Zr5Te6 (space group P-3m1, trigonal), magnesium dopant on a zirconium site (site 1 of 4), 1 of 15 replaced; r2SCAN+SOC; density of states within about 0.4 eV of the Fermi level 0.633 states/eV per atom
InSb-IV (space group Cmcm, orthorhombic), vanadium dopant on an indium site (site 2 of 2), 1 of 12 replaced; LDA; density of states within about 0.4 eV of the Fermi level 0.451 states/eV per atom; spin polarisation near the Fermi level 19.80 %; net spin moment of the cell 2.526 μB; largest spin moment on one atom 2.458 μB
(0 1 0) Pb2SeTe surface (space group C2/m, monoclinic), slab thickness = 4.4 Å; PET-OMAD-S (machine-learned potential); surface energy 0.24 J/m²
(1 0 0) Nb2Co2In surface (space group P4/mbm, tetragonal), slab thickness = 7.0 Å; r²SCAN; density of states within about 0.2 eV of the Fermi level 0.867 states/eV per atom
MgCd2Zn2Se5 (space group R3m), (11-20) surface, 4.1 Å film; HSE; ionization potential 6.48 eV
(0 1 0) La2FeCoCGe2 surface (space group Cm, monoclinic), slab thickness = 6.0 Å; r²SCAN; density of states within about 0.2 eV of the Fermi level 0.796 states/eV per atom
CaCu2O4 (space group Pmna, orthorhombic); DD-r2SCANH; theoretical widest gap near the Fermi level 2.695 eV; theoretical gap between filled and empty levels 2.695 eV
PtPd2Te3Se3 (space group P3m1, trigonal); GGA-PBEsol; density of states within about 0.4 eV of the Fermi level 0.426 states/eV per atom
(1 1 0) TaPd2Cu surface (space group P4/mmm, tetragonal), slab thickness = 8.0 Å; LDA; work function 4.88 eV
NiTa2O6 (space group P42/mnm, tetragonal); OFR2; largest spin moment on one atom 1.598 μB [measured: ordered moment 1.6 μB (for Ni, 1.5 K, neutron powder diffraction)]
Li4Ba2SrCaBi4 (space group C2/m, monoclinic); LDA; shear modulus (Hill average) 28.55 GPa; Young's modulus (Hill average) 67.66 GPa; highest zone-centre vibration of the computed cell 381.6 cm⁻¹; Poisson's ratio (Hill average) 0.185; longitudinal speed of sound in a polycrystal 3.449 km/s; transverse speed of sound in a polycrystal 2.145 km/s
MgCo2B2 (space group I4/mmm, tetragonal), lithium dopant on a magnesium site, 1 of 5 replaced; LDA; density of states within about 0.4 eV of the Fermi level 0.435 states/eV per atom
CaFe2Si2 (space group I4/mmm, tetragonal); GGA-PBEsol; density of states within about 0.4 eV of the Fermi level 0.878 states/eV per atom; spin polarisation near the Fermi level -38.99 %; largest spin moment on one atom 0.745 μB
Ba3Sr5Bi8O20 (space group Pm, monoclinic); r²SCAN; mean distance from Sr to its 6 nearest neighbours 2.569 Å; mean distance from Ba to its 6 nearest neighbours 2.725 Å
Ga6N4PAs (space group P3m1, trigonal), iron dopant on a gallium site (site 5 of 6), 1 of 18 replaced; B1WC (remark: doubtful: the moment doesn't fit the electron count, so bands are partly filled on this k-mesh); net spin moment of the cell 4.5 μB; largest spin moment on one atom 3.780 μB
Mg2YCu2Ge2 (space group R-3m, rhombohedral), antimony dopant on a germanium site, 1 of 8 replaced; PET-OMAD-S (machine-learned potential); substitution energy 0.49 eV